CsNa2Cl3·2H2O (C2/c): calculated and measured properties

Volume: lab: 17.72 Å³/atom (diffraction) | calculated: r2SCAN 17.43 Å³/atom